First-principles data

| Compound | Symmetry | Method | Shear modulus [GPa] | Young's modulus [GPa] | experiment |
|---|---|---|---|---|---|
| tetragonal platinum(II) sulfide | - | r2SCAN | 36 | 99 | - |
| Ba4SiP4 | P-43n, no. 218 | r2SCAN+rVV10 | 23 | 59 | - |
| BaPtGe | P213 | r2SCAN | 25 | 67 | - |
| BaCu3Ge2 | P6/mmm, no. 191 | r2SCAN | 27 | 73 | - |
| Ta4GeB | P4/mcc, no. 124 | r2SCAN | 148 | 365 | - |
| Ru2Si | Pnma, no. 62 | LDA | 120 | 317 | - |
| Sc3Co4P4 | Immm, no. 71 | r2SCAN | 116 | 281 | - |
| Li3Ta12O31 | Pm, no. 6 | r2SCAN | 81 | 207 | - |
| YHfRh | P4/nmm, no. 129 | r2SCAN+rVV10 | 24 | 65 | - |
| Tm3GaN | Pm-3m, no. 221 | r2SCAN | 80 | 191 | - |
| La5Si2Bi2 | Cmce, no. 64 | r2SCAN+rVV10 | 22 | 58 | - |
| La2SnO | Cmcm | r2SCAN | 32 | 82 | - |
| AgZn2GaS4 | I-42m, no. 121 | r2SCAN | 28 | 75 | - |
| Sr3Ga3N5 | C2/c, no. 15 | r2SCAN | 44 | 114 | - |
| ilmenite magnesium metastannate | - | r2SCAN+rVV10 | 86 | 220 | - |
| Zr2TiC3 | Immm, no. 71 | r2SCAN | 171 | 412 | - |
| Hf4TiC5 | I4/m, no. 87 | r2SCAN | 190 | 453 | - |
| Zr4InC2 | Cmcm, no. 63 | r2SCAN | 92.8 | 231 | - |
| Bi2CuFeO6 | P21/c | r2SCAN+U | 71 | 188 | - |
| YCo2Ga3 | Cmcm, no. 63 | r2SCAN | 52 | 135 | - |
| Fe5Co6Ga | Immm, no. 71 | r2SCAN | 117 | 293 | - |
| Zn6VO4(PO4)3 | P1, no. 1 | r2SCAN | 24 | 58 | - |
| Tl2Cu2ZrTe4 | C222, no. 21 | r2SCAN+rVV10 | 13 | 35 | - |
| Zn2InCr3S8 | R-3m, no. 166 | r2SCAN | 43 | 112 | - |
| NiTa8C4S8 | P-3m1 | r2SCAN | 58 | 148 | - |
| β-gallium(III) selenide | Cc, no. 9 | r2SCAN | 23 | 57 | Ga2Se3 (F-43m): Young's modulus = 60.5 GPa (Berkovich nanoindentation) |
| La2Au | Pnma, no. 62 | r2SCAN | 14 | 39 | - |
| Mg3V4(PO4)6 | P-1, no. 2 | r2SCAN+U | 69 | 177 | - |
| CsK2SnTe3 | P2_1/c, no. 14 | r2SCAN+rVV10 | 9 | 22 | - |
| Cu2MgSiS4 | I-42m | r2SCAN | 32 | 86 | - |
| Sr3CaAu | Cm, no. 8 | r2SCAN | 8 | 21 | - |
| Mn7F16 | R-3, no. 148 | r2SCAN+U | 26 | 69 | - |